With WC, we obtain for the (100) tetragonal AgCl2Cs surface (5.0 Å thick film) an IP of 5.71 eV.
With rVV10, we obtain for a neutral vacancy on the Te sublattice in trigonal TeZn in P-3m1 (36-atom host supercell, Zn-rich regime) an E_form of 1.30 eV.
With DFT-HSE06, we obtain for a (100)-cut slab of Ir3Ni (t ≈ 8 Å, outermost Ir atoms replaced with Pt) a magnetic moment of 0.37 μ_B/atom.
Calculations on trigonal HgMg2S4Zn in P3m1 with DFT-PBEsol yield a θD^el of 258.4 K.
Calculations on the (11-20) trigonal BaPtSr surface in P3m1 (6.6 Å thick film) with r2SCAN+D3(BJ) yield a surface energy γ of 0.66 J/m2.
With mBEEF, we obtain for a neutral vacancy on the Nb sublattice (next to 14 Nb) in tetragonal InNb5 in P4/mmm (24-atom supercell) a density of states within about 0.4 eV of the Fermi energy of 0.913 states/eV per atom.
Calculations on Fe2Ge3 in P-4c2 with DFT-r2SCAN yield an a-axis length of 5.485 Å and a lattice parameter c of 8.894 Å. Experimentally, it has a = 5.599, c = 8.953 Å (single crystal, 298 K, single-crystal X-ray diffraction).
With r2SCAN+rVV10, we obtain for neutral Cu at an interstitial site in tetragonal I3OW in P42/mnm (40-atom supercell) a maximum host-atom displacement of 0.186 Å.
With DFT-r2SCAN, we obtain for the (001) monoclinic NaS2Sb surface (5.7 Å thick film) a surface energy γ of 0.19 J/m2.
Calculations on the (110) tetragonal CoMoTa2 surface in P4/mmm (6.7 Å thick film) with DFT-r2SCAN yield a work function of 4.62 eV.
Calculations on the (11-20) surface of CdInPSe in R3m (6.3 Å film) with EV93 yield a conduction band minimum below the vacuum level of 3.64 eV.
With DFT-r2SCAN, we obtain for tetragonal Br2Cl4KRbZr in I-4 a V/N of 30.9 Å³/atom.
With SCAN+rVV10, we obtain for a neutral vacancy on the I sublattice in a sheet of CdI2 (36-atom supercell) a calculated maximum gap around the Fermi energy of 2.731 eV and a calculated highest occupied to lowest unoccupied eigenvalue gap of 0.000 eV.
Calculations on tetragonal Cu2Pt in I41/amd with vdW-DF3-opt2 yield a density of states within about 0.4 eV of the Fermi energy of 0.533 states/eV per atom.
Calculations on Ir substituting for Al in A15 AlNb3 (site fraction 1/8) with DFT-PBEsol yield a density of states within about 0.4 eV of the Fermi energy of 1.120 states/eV per atom.
With r2SCAN+D3(BJ), we obtain for a sheet of Hf4ZrSe10 in C2/m (2 layers) a cleavage energy Ecl of 0.35 J/m2.
Calculations on Cu substituting for Co in W2IrCo in P4/mmm (1 in 8) with SevenNet-0 (machine-learned potential) yield an energy of substitution of 0.27 eV.
Calculations on a neutral Hg-on-Zn antisite (next to 3 S and 1 Se) in trigonal HgSSe2Zn2 in P3m1 (24 atoms per supercell, pure elements as reference) with DFT-HSE06 yield an E_form of 1.16 eV.
With mBEEF, we obtain for Ce substituting for Th in monoclinic CaRb2Se4Th in P2/m (site fraction 1/4) (remark: doubtful: it includes the strain energy of another functional's geometry) an energy of substitution of 0.55 eV.
Calculations on double perovskite O6SbSr2Y with MACE-MPA-0 (machine-learned potential) yield a V/N of 14.5 Å³/atom.
With HSE03+SOC, we obtain for the (010) monoclinic MoNbP3Ta surface in Cm (4.9 Å thick film) (remark: doubtful: it includes the strain energy of another functional's geometry) a surface energy γ of 2.35 J/m2.
With WC, we obtain for Li substituting for Cd in cubic CdSe in Fm-3m (25% Li-doped) a calculated highest occupied to lowest unoccupied eigenvalue gap of 0.000 eV.
Calculations on a neutral vacancy on the Te sublattice in monoclinic Pb7Se5Te2 in C2/m (42 atoms per supercell, pure elements as reference) with MACE-MPA-0 (machine-learned potential) yield an E_form of 1.37 eV.
With DFT (LDA), we obtain for Ti5Se4 in I4/m a density of states within about 0.4 eV of the Fermi energy of 0.797 states/eV per atom.